We ran DFT (PBEsol) on intermetallic MnFe4Al3 [P4/mmm] (under uniaxial strain of -1% in the [001] direction) and found that its mean lateral strain ε_lat is 0.312 %.
When ZnPb2Sn2Te5 (zinc lead tin telluride) [R3m] is calculated with SevenNet-0 (machine-learned potential), the minimum optical phonon frequency ω_min at the Γ point (imaginary modes negative) is -34.59 1/cm.
When CoRhAs2 (cobalt rhodium arsenide) [Pmc21] is calculated with r2SCAN meta-GGA, the E_form is -0.35 eV atom⁻¹.
Experimentally, Cu3N (Pm-3m) has a smallest direct gap of 2.21 eV (film, deposited in pure N2 at 3.5 Pa, Tauc plot). We ran DFT-LDA on cubic Cu3N ((110)-plane biaxial strain: +1.6%, cell clamped out of plane) (remark: doubtful: the gap is so narrow that the bands may be crossed or inverted) and found that its theoretical direct band gap is 0.593 eV.
When CoNi5S8 [F-43m] is calculated with DFT-LDA, the theoretical bandgap is 0.00 eV.
When intermetallic Ti2MoAl [P4/mmm] is calculated with r2SCAN+SOC, the DOS near EF (about ±0.2 eV) is 0.616 states/eV per atom and the ⟨vF⟩ is 3.803 10⁵ m/s.
When Se6 Sn2 Te1 [P-31m] is calculated with MACE-MPA-0+D3(BJ) (machine-learned potential), the elastic stiffness c44 is 7.19 GPa and the VRH Poisson's ratio is 0.293.
Experimentally, TaGe2 (P6222) has a volume of 15.79 Å³/atom (diffraction). We ran SCAN on TaGe2 (tantalum germanide) [P6222] and found that its V/N is 15.8 Å³/atom.